Calculated properties

## rhodochrosite (MnCO3)
LDA results
largest spin moment on one atom: 4.390 μB
experiment: ordered moment 5 μB (calcite, for Mn)

## hexagonal CuSe, at 2.5 GPa
PBEsol results
change in volume: -2.961 %

## TaAsCl, ultrathin sheet, +3.2% uniaxial strain along a shortest lattice vector, other dimensions held
PBEsol results
remark: doubtful
work function: 5.25 eV

## PdPt<sub>5</sub> (P-6m2)
PET-OMat-S (machine-learned potential) results
energy of formation: 0.04 eV per atom

## MnFePd<sub>3</sub>Ni<sub>3</sub> (P-4m2)
SCAN results
remark: doubtful: it includes the strain energy of another functional's geometry
energy of formation: -0.20 eV per atom

## LaFeGe<sub>3</sub> (I4mm)
PBEsol results
calculated band gap: 0.00 eV

## NaV2O5 (Pmmn)
r2SCAN results
volume: 12.1 Å³ per atom
experiment: volume 12.25 Å³/atom (295 K, diffraction)

## In<sub>4</sub>Al<sub>2</sub>N<sub>5</sub>P (P3m1)
revPBE results
calculated band gap: 0.00 eV

## PdAs<sub>2</sub>O<sub>6</sub> (P-31m)
PBE results
remark: doubtful: it includes the strain energy of another functional's geometry
energy of formation: -0.82 eV per atom

## TiSiO<sub>4</sub> (F-43m)
BLYP results
Poisson's ratio (Hill average): 0.389
longitudinal speed of sound in a polycrystal: 8.786 km/s
transverse speed of sound in a polycrystal: 3.739 km/s
elastic Debye temperature: 452.8 K

## Co<sub>4</sub>NiAl<sub>5</sub> (P4/m), -3.6% biaxial strain in the (001) plane
SevenNet-0 (machine-learned potential) results
volume: 11.5 Å³ per atom

## MgZnO<sub>2</sub> (Cmmm), +0.8% biaxial strain in the (001) plane
PBE results
calculated band gap: 1.98 eV
experiment: Mg0.5Zn0.5O (alloy): band gap 4.5 eV (film)

## W2MoS3Se3, sheet, +2.4% uniaxial strain in its plane, at right angles to a shortest lattice vector
PBEsol results
energy relative to the unstrained cell: 6.314 meV/atom
uniaxial stress, positive in tension: 2.905 N/m

## rhombohedral KNbO<sub>3</sub> (R3m)
PBE results
lattice constant a: 5.735 Å
lattice constant c: 7.059 Å
density: 4.460 g/cm³
mean distance to the nearest neighbour: 2.071 Å
shortest distance from Nb to another atom: 1.893 Å
experiment: KNbO3 (Amm2): density 4.64 g/cm³ (298 K)

## 2H-WTe2 (P63/mmc)
optB88-vdW results
remark: without LO-TO splitting
top optical phonon: 227 cm⁻¹

## ScGa<sub>2</sub>N<sub>3</sub> (Imm2)
PBEsol results
lowest optical phonon at the zone centre (negative if imaginary): 162.0 cm⁻¹
mean electronic relative permittivity: 6.417
long-wavelength refractive index (mean over directions): 2.533

## Cd2HfO4 (Pbam)
PBEsol results
calculated band gap: 1.28 eV

## CdZnSSe (P3m1)
LDA results
calculated smallest direct gap: 0.736 eV
experiment: Cd0.5Zn0.5S0.5Se0.5 (wurtzite, P63mc): band gap 2.43 eV (film, 300 K, optical transmission)

## PdCoOS (R3m), +2% biaxial strain in the (11-20) plane
WC results
remark: doubtful
density of states within about 0.2 eV of the Fermi level: 0.455 states/eV per atom

## ScGaAl2N4 (Pm), +0.75% uniaxial strain along [010]
PET-MAD-S 1.6 (machine-learned potential) results
volume: 11.6 Å³ per atom

## BiSbS<sub>3</sub> (R3m), +1.5% uniaxial strain along [1-100]
vdW-DF-cx results
calculated band gap: 0.21 eV

## Li2Ag (R3m)
rev-vdW-DF2 results
density of states within about 0.2 eV of the Fermi level: 0.363 states/eV per atom
mean Fermi velocity: 8.948 10⁵ m/s

## Cs<sub>6</sub>OCl<sub>4</sub> (R-3c), -1% biaxial strain in the (0001) plane
HSE06@PBE results
calculated smallest direct gap: 3.377 eV

## WPtS<sub>2</sub>Se<sub>2</sub> (C2/m)
rVV10 results
density of states within about 0.2 eV of the Fermi level: 0.483 states/eV per atom